Calculated properties

HSE06@PBE gives a ZnSiN$_{2}$(11-20) slab [P3m1] (4.6 Å thick film) a computed VBM–CBM gap of 2.5 eV.
PBE+D3 predicts that a nanosheet of ordered In$_{0.5}$Ga$_{0.5}$Se [P6$_{3}$mc] (2 layers thick) has a computed VBM–CBM gap of 1.1 eV.
HSE06@PBE gives the (110) surface of orthorhombic tridymite (SiO2) [C2221] (13.0 Å film) a computed VBM–CBM gap of 3.7 eV. Experimentally, bulk SiO2 (phase not stated) has a band gap of 9.0 eV (indirect).
HSE06@PBE gives Zn$_{2}$SnO$_{4}$ [Pbam] a computed VBM–CBM gap of 3.0 eV.
AM05 predicts that an ordered CdS$_{0.75}$Se$_{0.25}$(11-20) slab [P3m1] (4.2 Å thick film) has a computed VBM–CBM gap of 2.6 eV.
HSEsol predicts that ordered Sn$_{0.5}$Si$_{0.5}$O$_{2}$ [I-4] has a computed VBM–CBM gap of 5.0 eV.
DFT-HSE06 gives the (110) surface of MgTe [F-43m] (11.5 Å film) a computed VBM–CBM gap of 3.2 eV. Experimentally, bulk MgTe (F-43m) has a band gap of 3.6 eV.
PBE+D3(BJ) gives a nanosheet of 3R-MoSSe (2 layers thick) a computed VBM–CBM gap of 0.9 eV. Experiment gives MoSSe (P3m1) an optical gap of 1.68 eV (film, 1 layer, photoluminescence).
DFT-PBEsol gives LaYO3 [P3m1] a computed VBM–CBM gap of 3.9 eV.
DFT-HSE06 gives YAlScGaN$_{4}$ [Cm] a computed VBM–CBM gap of 2.4 eV.
DFT (LDA) predicts that an In$_{2}$O$_{3}$(100) slab [C2/m] (6.4 Å thick film) has a computed VBM–CBM gap of 0.9 eV. When bulk In2O3 (cubic bixbyite, Ia-3) is measured, the band gap is 2.9 eV.
DFT-PBEsol predicts that Y$_{2}$Sc$_{3}$N$_{5}$ [C2/m] has a computed VBM–CBM gap of 0.0 eV.
vdW-DF-cx gives BaLi$_{2}$GeS$_{4}$ [I-42m] a computed VBM–CBM gap of 2.2 eV. Measurements on BaLi2GeS4 (I-42m) find a band gap of 3.66 eV (powder).
PBE+U predicts that CrO$_{3}$ [Ama2] has a computed VBM–CBM gap of 2.1 eV. Measurements on CrO3 (Ama2) find an optical gap of 2.0 eV.
HSE06@PBE gives Pb$_{2}$MoWO$_{8}$ [I-4] a computed VBM–CBM gap of 4.0 eV.
HSE03 predicts that Ba$_{4}$Zn$_{3}$CdO$_{4}$Se$_{4}$ [Pm] has a computed VBM–CBM gap of 1.3 eV.
DFT-HSE06 predicts that HfZrGe$_{2}$O$_{8}$ [P2] has a computed VBM–CBM gap of 5.4 eV.
PBE+D3(BJ) gives an AgInSe$_{2}$(100) slab [P4/nmm] (5.9 Å thick film) a computed VBM–CBM gap of 0.0 eV. In experiments on bulk AgInSe2 (chalcopyrite, I-42d), the band gap is 1.24 eV (direct).
DFT-PBEsol gives the (11-20) surface of Hg [P63/mmc] (11.4 Å film) a computed VBM–CBM gap of 0.0 eV. Measurements on bulk Hg (solid) find a band gap of 0 eV (a metal, no gap).
LDA+SOC predicts that BiSbSTe2 [R3m] has a computed VBM–CBM gap of 0.2 eV.
DFT-PBE gives a TaVO$_{5}$(100) slab [Pmn2$_{1}$] (5.6 Å thick film) a computed VBM–CBM gap of 1.6 eV.
PBE0@PBE predicts that LiNbO3-type LiTaO$_{3}$ has a computed VBM–CBM gap of 6.3 eV. When it is measured, the band gap is 4.6 eV.
HSE06@PBE gives an InGaS$_{3}$(010) slab [Cm] (7.7 Å thick film) a computed VBM–CBM gap of 2.9 eV. Experiment gives bulk InGaS3 (P61) a band gap of 2.73 eV (imaging spectroscopic ellipsometry).
r2SCAN+D4 predicts that a nanosheet of ordered In$_{0.5}$Ga$_{0.5}$S [P6$_{3}$mc] (3 layers thick) has a computed VBM–CBM gap of 1.4 eV.
SCAN gives ordered Ge$_{0.25}$Si$_{0.75}$ [Pmma] a computed VBM–CBM gap of 0.7 eV.
DFT-HSE06 predicts that rhombohedral CrBr$_{3}$ has a computed VBM–CBM gap of 2.9 eV. Measurements on it find an optical gap of 1.68 eV (4.2 K, optical absorption).
DFT-PBE predicts that an ordered WGe$_{0.5}$Si$_{1.5}$(001) slab [Imma] (12.0 Å thick film) has a computed VBM–CBM gap of 0.0 eV.
DFT-PBE gives a BaPtSb(11-20) slab [P-6m2] (6.9 Å thick film) a computed VBM–CBM gap of 0.0 eV. When bulk BaPtSb (P-6m2) is measured, the band gap is 0 eV (a metal, no gap).
LDA (VWN) predicts that a nanosheet of 1T-VS$_{2}$ (4 layers thick) has a computed VBM–CBM gap of 0.0 eV.
WC predicts that a Ba$_{2}$N(11-20) slab [R-3m] (9.9 Å thick film) has a computed VBM–CBM gap of 0.0 eV. Experimentally, bulk Ba2N (R-3m) has a band gap of 0 eV (metallic, no gap).
PBE0 gives Li$_{2}$HgI$_{4}$ [P-42m] a computed VBM–CBM gap of 3.2 eV.
DFT-HSE06 gives GeSb$_{2}$Te$_{4}$ [R3m] a computed VBM–CBM gap of 0.4 eV.